Computed values

At the r²SCAN level, Fe5Be2P in Fmmm shows a cell volume per atom of 10.4 Å³ per atom.

At the PBE0 level, SrTaF7 (strontium tantalum fluoride) in R3m shows a cell volume per atom of 17.7 Å³ per atom.

At the r2SCAN+rVV10 level, AuSiAsTe in I212121 shows a cell volume per atom of 25.3 Å³ per atom.

According to r2SCAN+rVV10, Pb3WO6 (lead tungsten oxide) in R3 has a cell volume per atom of 15.3 Å³ per atom.

At the r²SCAN level, MnFe2B3 (manganese iron boride) in P21/c shows a cell volume per atom of 8.2 Å³ per atom.

According to r²SCAN, YCo4B4 (yttrium cobalt boride) in P42/nmc has a cell volume per atom of 9.6 Å³ per atom.

At the r2SCAN+U+rVV10 level, KNi2CrF8 (potassium nickel chromium fluoride) in C2/m shows a cell volume per atom of 14.7 Å³ per atom.

According to r²SCAN, zirconium tungstate (ZrW2O8) in P-3m1 has a cell volume per atom of 16.8 Å³ per atom. In experiments on ZrW2O8 (P213), the volume is 17.44 Å³/atom (diffraction).

At the r²SCAN level, YCrB4 in Cmmm (no spin) shows a cell volume per atom of 9.7 Å³ per atom. In the lab, YCrB4 (Pbam) shows a volume of 9.87 Å³/atom (diffraction).

At the r2SCAN+rVV10 level, Cs2Sn2S5 (cesium tin sulfide) in I-42m shows a cell volume per atom of 34.7 Å³ per atom.

According to r²SCAN, KCoFeS2 (potassium cobalt iron sulfide) in C222 has a cell volume per atom of 18.8 Å³ per atom.

According to r²SCAN, the Sc-Pd-Hg compound ScPd2Hg in Fm-3m has a cell volume per atom of 17.4 Å³ per atom.